Formula	Space group	Case	Functional	Remark	Result	measured
BaSe2	C2/c	(010) surface, 12.0 Å film	GGA-PBE	-	electron affinity χ 3.09 eV	-
WRuO4	Cmmm	(100) surface, 6.8 Å film	GGA-PBE	doubtful: it includes the strain energy of another functional's geometry	surface energy γ 1.10 J/m²	-
CaCuP	P63/mmc	(11-20) surface, 4.0 Å film	GGA-PBE	-	calculated band-gap energy 0.93 eV	CaCuP (hexagonal, planar Cu-P sheets, P63/mmc): band gap 0.9 eV (film, optical transmission and reflection)
GaAl3As2Sb2	Pm	-	PBE+D3	-	volume 26.4 A^3/atom	-
GaAlSb2	Cm	-	GGA-PBEsol	-	E_form 0.03 eV per atom	-
Si2CGe(11-20)	P3m1	d_slab = 5.1 Å	GGA-PBEsol	-	mean nearest-neighbor separation 2.061 Å; extent of the slab's atomic coordinates along the surface normal 4.611 Å; shortest interatomic distance d_min 1.793 Å	-
KFe2As2(1 0 1)	I4/mmm	d_slab = 7.2 Å	GGA-PBE	-	mean nearest-neighbor separation 2.521 Å; extent of the slab's atomic coordinates along the surface normal 6.263 Å; shortest interatomic distance d_min 2.294 Å	-
Hf3ZrO8	Pmm2	indium incorporated on the hafnium sublattice (site 2 of 2), substitution level 1/6	GGA-PBEsol	doubtful: the moment doesn't fit the electron count, so bands are partly filled on this k-mesh	calculated maximum gap around the Fermi energy 3.919 eV; calculated gap between the highest occupied and lowest unoccupied levels 0.000 eV	-
AgO4I(1 0 0)	I-42m	d_slab = 7.8 Å	HSE	-	electron affinity χ 5.94 eV	-
Cu2GaAlO4	C2/m	neutral hydrogen interstitial defect, +2.4% biaxial strain in the (10-10) plane, 32-atom supercell	GGA-PBEsol	doubtful	total spin magnetic moment of the cell 0.125 μ_B; largest on-site spin moment 0.027 μ_B	-
InGaAl2O6	R3	neutral Ga vacancy, 40-atom cell, from the pure elements	GGA-PBEsol	doubtful: it includes the strain energy of another functional's geometry	formation enthalpy 8.95 eV	-
ZrGeO4	Cmmm	-	SevenNet-0+D3(BJ) (machine-learned potential)	-	volume 11.3 A^3/atom	ZrGeO4 (I41/a): volume 10.41 Å³/atom (diffraction)